* ordered Mg<sub>0.5</sub>Cd<sub>0.5</sub>O (R3m), at 2 GPa: GW (G0W0 from r²SCAN) computed direct gap E<sub>g</sub>,dir 2.263 eV
* CaFe2O4-type SrIn<sub>2</sub>O<sub>4</sub>, +2.4% strain along the [001] axis, no transverse cell relaxation: HSE06 computed direct gap E<sub>g</sub>,dir 3.395 eV; vs lab value: unstrained SrIn2O4 (tunnel structure, Pnma): band gap = 3.6 eV
* MoSiGe (P3<sub>2</sub>12), +1.5% (0001) biaxial strain: LDA (remark: doubtful: the gap is so narrow that the bands may be crossed or inverted) computed direct gap E<sub>g</sub>,dir 0.279 eV
* Li<sub>2</sub>TlSbBr<sub>6</sub> (R-3): r2SCAN computed direct gap E<sub>g</sub>,dir 2.731 eV
* ordered Mg<sub>0.5</sub>Hg<sub>0.5</sub>S (Cm): HSE06 computed direct gap E<sub>g</sub>,dir 2.518 eV
* SnPtS<sub>4</sub> (Imma), constrained to the SnPtSe<sub>4</sub> lattice: GW (G0W0 from r²SCAN) computed direct gap E<sub>g</sub>,dir 2.063 eV
* Cs2RbAlF6 (Fm-3m): evGW0@r²SCAN computed direct gap E<sub>g</sub>,dir 11.01 eV
* Sr2Ca2Sb2S (I4/mmm): rev-vdW-DF2 computed direct gap E<sub>g</sub>,dir 1.035 eV
* OsGa<sub>3</sub> (P4<sub>2</sub>/mnm), at 3 GPa: TASK computed direct gap E<sub>g</sub>,dir 1.392 eV
* ordered Mg<sub>0.25</sub>Cd<sub>0.75</sub>S (R3m), -4.5% (10-10) biaxial strain: r²SCAN+D4 computed direct gap E<sub>g</sub>,dir 1.793 eV
* CdAs2 (I4122): HSE06 computed direct gap E<sub>g</sub>,dir 1.496 eV
* ordered Sc<sub>0.75</sub>In<sub>0.25</sub>N (Pm-3m), at 3 GPa: GW (G0W0 from HSE06) computed direct gap E<sub>g</sub>,dir 1.644 eV
* zircon-type LuVO4 (I41/amd): HSE06 computed direct gap E<sub>g</sub>,dir 4.478 eV; vs lab value: band gap = 3.79 eV (normal-incidence reflectance maximum)
* LaSi2NbO8 (I-4): HSE06 computed direct gap E<sub>g</sub>,dir 3.922 eV
* InGa3AlN5 (R3m): HISS+SOC computed direct gap E<sub>g</sub>,dir 2.673 eV
* CsScSe<sub>2</sub> (C2/c): HSEsol computed direct gap E<sub>g</sub>,dir 3.031 eV
* chalcopyrite BeSiN<sub>2</sub>, -0.75% (100) biaxial strain: r2SCAN computed direct gap E<sub>g</sub>,dir 4.147 eV
* KHCl<sub>2</sub> (R-3m), constrained to the TlHCl<sub>2</sub> lattice: HSE06 computed direct gap E<sub>g</sub>,dir 6.521 eV
* argutite (GeO<sub>2</sub>), +1.6% strain along the [001] axis, no transverse cell relaxation: HSE06 computed direct gap E<sub>g</sub>,dir 3.377 eV; vs lab value: unstrained GeO2 (rutile, P42/mnm): band gap = 4.68 eV
* N<sub>2</sub>S<sub>3</sub>O (Cc), at 2 GPa: DD-r²SCANH computed direct gap E<sub>g</sub>,dir 3.939 eV
* B<sub>5</sub>PAsSb<sub>3</sub> (R3m), +0.75% (10-10) biaxial strain: r2SCAN computed direct gap E<sub>g</sub>,dir 1.083 eV
* ordered Hg<sub>0.4</sub>Zn<sub>0.6</sub>S (R3m): HSE06 computed direct gap E<sub>g</sub>,dir 1.575 eV
* BaO<sub>3</sub> (Aea2): HSE06 computed direct gap E<sub>g</sub>,dir 4.300 eV, hole conductivity effective mass (directional harmonic mean) 2.348 m0, Hill shear modulus 15.72 GPa, E<sub>Hill</sub> 42.62 GPa, Poisson's ratio (Voigt–Reuss–Hill average) 0.356, longitudinal wave speed c<sub>L</sub> in a polycrystal 3.938 km s⁻¹
* Mg2BN2Br (C2/c), at 4 GPa: B3LYP computed direct gap E<sub>g</sub>,dir 5.748 eV
* ordered AlP<sub>0.875</sub>As<sub>0.125</sub> (F-43m), constrained to the Ga<sub>8</sub>P<sub>7</sub>As lattice: r2SCAN computed direct gap E<sub>g</sub>,dir 1.729 eV
* BeCd2O3 (Imm2), -2.4% biaxial strain in the (001) plane, other dimensions held: HSE06 computed direct gap E<sub>g</sub>,dir 2.011 eV, strain energy E<sub>s</sub> 12.44 meV atom⁻¹, average in-plane stress (tensile positive) -7.077 GPa
* ordered Ga<sub>0.5</sub>Al<sub>0.5</sub>As (Pmm2): DD-r²SCANH computed direct gap E<sub>g</sub>,dir 2.154 eV
* wurtzite BeS (P63mc): GW (G0W0 from r²SCAN) computed direct gap E<sub>g</sub>,dir 6.881 eV
* ordered Si<sub>0.5</sub>Ge<sub>0.25</sub>Sn<sub>0.25</sub> (Cm), -0.5% uniaxial deformation along [010]: HSE12s computed direct gap E<sub>g</sub>,dir 0.571 eV
* Na2BiSbSe4 (P2/m): HSE06 computed direct gap E<sub>g</sub>,dir 1.606 eV
* SnSi2 (I41/amd): HSE06 computed direct gap E<sub>g</sub>,dir 0.630 eV
* CdAl4As4S (R3m), +1% biaxial strain in the (10-10) plane, other dimensions held: HSE06 computed direct gap E<sub>g</sub>,dir 2.244 eV